Computed values

aluminum oxide (Amm2)
functional: DFT-r2SCAN
volume per atom: 12.4 Å^3/atom
observed: Al2O3 (R-3c): volume 8.50 Å³/atom (diffraction)

Al1 B1 Ge1 O5 (Pnnm)
functional: DFT-r2SCAN
volume per atom: 9.7 Å^3/atom

Si3 Ti2 Y2 (C2/c)
functional: DFT-r2SCAN
volume per atom: 18.9 Å^3/atom

Ca1 Fe1 O4 Sc1 (Pnma)
functional: r2SCAN+U
volume per atom: 11.3 Å^3/atom